Calculated properties

| formula | space group | case | experimental value | theory | remark | result |
|---|---|---|---|---|---|---|
| Y4PdZn2Al | R-3m | (10-10) surface, 7.2 Å film | - | SOGGA | - | work function 3.2 eV |
| VPtGa | Cmcm | neutral Pt-on-Ga antisite, 24-atom cell, from the pure elements | - | DFT-PBEsol | doubtful | formation energy -0.4 eV |
| GeMg$_4$Se$_8$Si | No. 216 | - | - | PBEsol+D3 | doubtful: it includes the strain energy of another functional's geometry | energy of mixing from Mg2SiSe4 and Mg2GeSe4 in the Fd-3m structure 1.132 meV/atom |
| InIrMgZr | No. 216 | (110) slab, 9.3 Å film | - | SCAN+rVV10 | - | computed band gap 0.0 eV |
| F$_6$MgMn$_2$ | No. 148 | - | - | PBEsol+U+SOC | - | largest spin moment on one atom 4.706 μB; largest orbital moment on one atom, in size 0.002 μB |
| silver indium telluride | No. 33 | - | AgInTe2 (I-42d): band gap 0.96 eV | DFT-HSE06 | - | computed band gap 1.1 eV |
| In$_8$S$_2$SeTe | No. 8 | - | - | DFT-r2SCAN | - | density 6.071 g/cm³; mean distance to the nearest neighbour 2.849 Å; lattice constant a 12.74 Å; lattice constant b 4.139 Å; lattice constant c 12.34 Å; β of the conventional cell 90.21 ° |
| P$_2$RuSc$_6$ | No. 189 | (10$\bar{1}$0) slab, 6.2 Å film | - | MGGAC | - | density of states within about 0.2 eV of the Fermi level 0.947 states/eV per atom |
| Au$_2$I$_4$RbTl | No. 23 | (010) slab, 4.3 Å film | - | DFT-PBEsol | - | ionization energy 5.6 eV |
| Ga$_5$MoSc$_2$ | No. 107 | (100) slab, 9.2 Å film | - | DFT-PBEsol | - | work function 4.4 eV |
| Zr5N5O2 | C2/m | neutral C interstitial, 36-atom cell | - | WC | - | density of states within about 0.4 eV of the Fermi level 0.094 states/eV per atom |
| HfZrSSe3 | P2/m | Cl substituting for Se (site 2 of 3), 1 in 12 | - | DFT (LDA) | doubtful | net spin moment of the cell 0.001 μB; largest spin moment on one atom 0.000 μB |
| AsO$_8$VY$_2$ | No. 82 | - | - | DFT-PBEsol | doubtful | hole mass (harmonic mean over directions) 2.304 m_e |
| CoFe$_4$Mn | No. 156 | (11$\bar{2}$0) slab, 4.9 Å film | - | DFT-PBEsol | doubtful: the cells may differ in a second way, such as a distortion that only some of them made, so their differences needn't come from the stated change | surface energy 3.3 J/m2 |
| F$_2$MnO | No. 14 | (010) slab, 12.3 Å film | - | DFT-r2SCAN | - | net magnetic moment 1.0 μB/atom |
| Fe$_5$Rh | No. 12 | - | - | MACE-MPA-0 (machine-learned potential) | - | shear modulus (Hill average) 83.39 GPa; Young's modulus (Hill average) 217.9 GPa; Poisson's ratio (Hill average) 0.307; longitudinal speed of sound in a polycrystal 5.948 km/s; transverse speed of sound in a polycrystal 3.140 km/s; elastic Debye temperature 450.3 K |
| S$_2$Se$_2$TaW | No. 156 | - | - | r2SCAN+D3(BJ) | - | lattice constant a 3.312 Å; lattice constant c 12.65 Å |
| BrInO$_4$Sb$_2$ | No. 123 | chlorine at the bromine position, 1 in 4 | - | SOGGA | doubtful: it includes the strain energy of another functional's geometry | substitution energy -0.2 eV |
| MgPb3S4 | R-3m | - | - | DFT-r2SCAN | - | mean electron effective mass 0.29 m_e |
| Ba$_5$O$_2$S$_4$Sr | No. 12 | - | - | DFT-HSE06 | - | hole mass (harmonic mean over directions) 0.670 m_e |
| Ga$_4$MgO$_7$ | No. 15 | - | - | DFT-r2SCAN | - | lattice constant a 12.58 Å; lattice constant b 8.856 Å; lattice constant c 5.471 Å |
| Al$_4$Pd$_9$Pt | No. 1 | far pair | - | DFT-PBEsol | doubtful: the reference from which the result counts may be unsound | interaction energy of the pair (negative for attraction) 0.149 eV |
| NNbO$_3$Zr | No. 4 | - | - | MACE-MPA-0 (machine-learned potential) | - | shear modulus (Hill average) 82.22 GPa; Young's modulus (Hill average) 213.5 GPa; Poisson's ratio (Hill average) 0.298; longitudinal speed of sound in a polycrystal 7.043 km/s; transverse speed of sound in a polycrystal 3.777 km/s; elastic Debye temperature 551.3 K |
| In$_2$NP | No. 156 | sulfur at the phosphorus position (site 1 of 2), 1 in 8 | - | DFT-HSE06 | - | computed gap between filled and empty levels 0.000 eV |